- VPd3 (space group Pm-3m): r²SCAN rigidity modulus 82 GPa, Young's modulus (Y) 214 GPa; vs observed: VPd3 (I4/mmm): shear modulus 75.5 GPa (ultrasonic sound velocities at 10 MHz)
- HoCoGe3 (space group Cmmm): r²SCAN r2SCAN plasma frequency 3.78 eV, line resistivity at 8 nm linewidth and 300 K (square cross-section, r2SCAN) 57.2 uOhm cm, phonon contribution to the electrical resistivity at 77 K (Ziman formula) 8.89 uOhm cm, r2SCAN Drude scattering time τ at room temperature 6.8 fs, temperature coefficient of the phonon-limited resistivity at room temperature in r2SCAN 0.356 % per K, ratio of the largest to the smallest principal resistivity calculated with r2SCAN 1.72
- β-VO(SO4) (space group Pnma): r2SCAN+rVV10 density 3.38 g cm⁻³, energy relative to competing phases -31 meV atom⁻¹, cohesion energy 5.15 eV atom⁻¹; vs observed: VO(SO4) (α, P4/n): density 3.36 g/cm³ (powder, X-ray density)
- K2VS2F (space group P2/m), temperature: 300: Boltzmann equation in r2SCAN (remark: without scattering by spins) κ_l,avg at room temperature (r²SCAN) 0.787 W m-1 K-1, lattice contribution to the thermal conductivity along the least conducting axis at room temperature, calculated by solving the BTE with the r²SCAN functional 0.37 W m-1 K-1, max-to-min anisotropy ratio of the phonon thermal conductivity at room temperature from r²SCAN BTE calculations 4.26
- CaNb2O6 (space group Pbcn): derived from AMSET without the carriers' screening of phonons (r2SCAN's bands fitted to HSE06's, with spin-orbit coupling), and from the phonons' Boltzmann equation (r2SCAN) n-type zT_max at 900 K with κ_lat extrapolated from 300 K 0.0579
- Ni6O7 (space group R-3): r²SCAN (remark: the magnetic order is undecided) net magnetization 0.15 μB/atom
- CoTaTe5 (space group Cmcm): r2SCAN+rVV10 formation energy from the elements -0.26 eV atom⁻¹
- cubic BaSnO3: r²SCAN density 7.16 g cm⁻³, energy relative to competing phases -36 meV atom⁻¹, cohesion energy 5.23 eV atom⁻¹; vs observed: density 7.24 g/cm³
- Pb2Ti3O8 (space group Cm): r²SCAN K_0 123 GPa
- Ni3SeO6(2-1-13) slab (space group R3): r2SCAN+U surface formation energy 1.14 J/m²
- Mg2Ni3Sn2 (space group R3m): r2SCAN+rVV10 computed E_g 0.00 eV
- Cu2SiTe2Se (space group Imm2): r2SCAN+rVV10 mean atomic volume 23.8 Å3/atom
- La3AlO6 (space group Cmc2_1): HSE computed direct gap E_g^dir 5.87 eV
- wurtzite-derived Mg2SbN3 (space group Cmc21): HSE computed E_g 2.77 eV
- AuAs2 (space group C2/c): r²SCAN r2SCAN superconducting gap anisotropy on the Fermi surface 57 %, ξ_clean (r²SCAN) 234 nm, London magnetic penetration depth of the defect-free crystal from r2SCAN 56 nm, r2SCAN product λ⟨ω²⟩ of EPC constant and mean square phonon frequency 129 meV², logarithmically averaged phonon energy ħω_log 8.7 meV
- Ta2MnB2 (space group P4/mbm): r2SCAN+rVV10 density 13.09 g cm⁻³, energy relative to competing phases 1 meV atom⁻¹, cohesion energy 7.27 eV atom⁻¹, DOS at E_F 0.41 per eV per atom
- HfSnO4 (space group Cmmm): Boltzmann equation in r2SCAN fraction of the phonon thermal conductivity carried by interband tunneling at room temperature (r2SCAN BTE) 1.00 %, max-to-min anisotropy ratio of the phonon thermal conductivity at room temperature from r²SCAN BTE calculations 1.84, lattice contribution to the thermal conductivity along the least conducting axis at room temperature, calculated by solving the BTE with the r²SCAN functional 25.41 W m-1 K-1, average phonon linewidth-to-frequency ratio at room temperature from the Boltzmann transport equation with r2SCAN 1.00 %, r2SCAN BTE lattice thermal conductivity at room temperature, averaged over x, y and z 33.13 W m-1 K-1, isotropically averaged lattice contribution to the thermal conductivity for a crystallite size of 20 nm at room temperature (DFT, r2SCAN) 9.61 W m-1 K-1
- Na2CuAs (space group Cmcm): HSEsol mean atomic volume 20.6 Å3/atom
- Zr8O3N (space group P2/m), temperature: 300: Boltzmann equation in r2SCAN average phonon linewidth-to-frequency ratio at room temperature from the Boltzmann transport equation with r2SCAN 0.66 %, fraction of the phonon thermal conductivity carried by interband tunneling at room temperature (r2SCAN BTE) 1.08 %
- Sr4Ti5Si4O22 (space group C2/m): r2SCANh mean atomic volume 12.1 Å3/atom; vs observed: volume 12.09 Å³/atom (diffraction)
- Ho3Zr2Sn3 (space group P6_3/mcm): r²SCAN formation energy from the elements -0.75 eV atom⁻¹
- CuAuS (space group Cmcm): strained cells' stresses (r2SCAN) longitudinal (P-wave) modulus fed into AMSET 84 GPa
- Ca2Sn3O8 (space group C2/m): r2SCANh computed E_g 4.20 eV
- CaLa2CoO6 (space group R-3), temperature: 300: Boltzmann equation in PET-OMat, on a structure that the potential relaxed and DFT didn't average phonon linewidth-to-frequency ratio at room temperature from the Boltzmann transport equation with a machine-learned interatomic potential 4.31 %, coherence (tunnelling) conductivity normalised to total κ_L at room temperature (BTE, MLIP force constants) 18.47 %, four-phonon scattering rate normalized to the total rate for heat-carrying phonons at room temperature (BTE with MLP force constants) 15.3 %, MFP below which phonons contribute 50% of κ_lat at room temperature (ML potential, BTE) 7.9 nm